First-principles data

HgCd₂S₂Se (P3m1), point defect Al(Hg), 1 in 4 by PBEsol => calculated largest Eg near the Fermi energy 0.237 eV, calculated gap between the highest occupied and lowest unoccupied levels 0.000 eV
GeBi2Sb2Te7 (P3m1), Sn substituting for Sb (site 2 of 2), 1 in 6 by vdW-DF2 (remark: doubtful: it includes the strain energy of another functional's geometry) => energy of substitution -0.09 eV
platinum diarsenide (Pa-3), point defect Co(Pt), 1 in 8 by r²SCAN+rVV10 (remark: doubtful: it includes the strain energy of another functional's geometry) => energy of substitution 1.33 eV
Zn₃Cd₃S₅Se (P3m1), neutral point defect Vac(Zn) (next to 3 S and 1 Se), 36-atom cell by r²SCAN (remark: doubtful: the moment doesn't fit the electron count, so bands are partly filled on this k-mesh) => net spin magnetization integrated over the cell 1.111 Bohr magnetons, maximum spin magnetic moment on a single atom 0.144 Bohr magnetons
(11-20) ordered Si₀.₅Ge₀.₂₅Sn₀.₂₅ surface (P3m1), 4.1 Å film, hydrogen-capped by PBEsol => electron affinity (EA) 3.03 eV
GaIn₂Sc₃N₆ (R3) by r²SCAN+D3(BJ) => Hill-averaged shear modulus GH 53.08 GPa, Hill-averaged Young's modulus 142.2 GPa, ω_max(Γ) of the simulation cell 633.9 cm-1, mixing enthalpy with respect to P3m1 ScInN₂ and P3m1 ScGaN₂ -9.621 meV per atom, ν_VRH 0.339, polycrystalline longitudinal sound velocity 6.524 km/s
calcite-type InBO3 (R-3c) by PBEsol => calculated electronic band gap 2.53 eV; vs measured: band gap 5.4 eV (powder)
SnCd₆Sb (P4/mmm) by PBE+SOC => DOS within ~0.4 eV of EF 0.415 states/eV per atom
germanium(IV) oxide, film, in (001) orientation,, about 7 Å thick, with Hf for the outermost Ge by SCAN => ionization potential (IP) 4.11 eV
D019 YAl3 (P63/mmc), Sn substituting for Al, 1 in 18 by PW91 => DOS within ~0.4 eV of EF 0.295 states/eV per atom
SnSb₂Te₄ (R-3m), neutral point defect Vac(Te) (3-fold site), 28-atom cell, from the pure elements by LDA (remark: doubtful: it includes the strain energy of another functional's geometry) => E_f 1.74 eV
Ni₂SbPS₆ (P31m), two-dimensional structure, 1 layer by rev-vdW-DF2 => cleaving energy 0.38 J/m2
Hf₂Si₂PI (P4mm) by PBEsol => lattice parameter a 3.561 angstrom, c-axis lattice parameter 8.854 angstrom
Ti₂N₂S (Cmc2₁) by r²SCAN => mean atomic volume 18.0 Å3/atom
AlGa₂As₃ (Cc) by r²SCAN => mean separation ⟨d⟩ between arsenic and its 4 closest neighbors 2.456 angstrom
BST 50/50 (P4mm), neutral point defect Vac(Ti) (site 1 of 2), 30-atom cell by PBEsol => calculated largest Eg near the Fermi energy 1.671 eV, calculated gap between the highest occupied and lowest unoccupied levels 0.000 eV; vs measured: Ba0.5Sr0.5TiO3 (alloy, Pm-3m): optical gap 3.96 eV (film)